C18H14F4I2N4 (C2/m): theory against experiment

Volume. Calculations give 10.65 Å³/atom with r²SCAN+rVV10. Measurements give 11.67 Å³/atom (296 K, diffraction).